When the (110) surface of CsCl-type IrGa [Pm-3m] is calculated with r2SCAN meta-GGA, the r²SCAN adsorption energy of CO is -1.96 eV.
We ran r2SCAN meta-GGA on the (100) surface of ZrW2 [Fd-3m] and found that its γ_surf is 3.27 J/m2.
We ran HSE06 hybrid DFT on BeFe8Ga7Te8O48 [P1, No. 1] and found that its ρ is 6.00 g/cc and its decomposition energy (negative if stable) is 102 meV/atom.
When HfSe [P4/nmm, No. 129] is calculated with r2SCAN meta-GGA, the E_f is -1.18 eV/atom.
When Bi3Ta12WO36 [P1, No. 1] is calculated with r2SCAN meta-GGA, the shear elastic modulus is 72 GPa and the Young modulus is 173 GPa.
We ran r2SCAN+rVV10 on Sc4Mg [C2/m] and found that its ρ is 2.79 g/cc, its decomposition energy (negative if stable) is 30 meV/atom, its energy of cohesion is 3.72 eV/atom and its DOS at the Fermi level is 0.71 per eV per atom.
When the (0001) surface of TlHoTe2 [R-3m] is calculated with r2SCAN+rVV10 (remark: 4f levels left out), the E_vac − E_CBM (semilocal DFT) is 2.55 eV and the ionization potential (semilocal DFT) is 3.30 eV.
We ran r2SCAN meta-GGA on KZn4P3 [P4/mmm] and found that its V/N is 20.0 A^3/atom. In experiments on KZn4P3 (R-3m), the volume is 20.19 Å³/atom (200 K, diffraction).
We ran r2SCAN meta-GGA on K3AuGe4 [Pmmn] and found that its V/N is 30.3 A^3/atom. When it is measured, the volume is 30.13 Å³/atom (diffraction).
We ran r2SCAN meta-GGA on the (10-10) surface plane of YMgAl [P-62m, No. 189] (remark: on the YMgAl side of (10−10), next to Al and Y) and found that its activation barrier Ea for H2(ads) dissociation calculated with the r2SCAN functional is 0.05 eV and its energy of the H2 dissociation transition state with the r2SCAN functional is -0.28 eV.
When NaBi2FeO6 [R3, No. 146] is calculated with r2SCAN+U (remark: with spin-orbit coupling), the decomposition energy (negative if stable) is 31 meV/atom.
When AlNbO3 [R-3, No. 148] is calculated with r2SCAN+rVV10 (remark: the magnetic order is undecided), the total magnetic moment per atom is 0.00 μB per atom.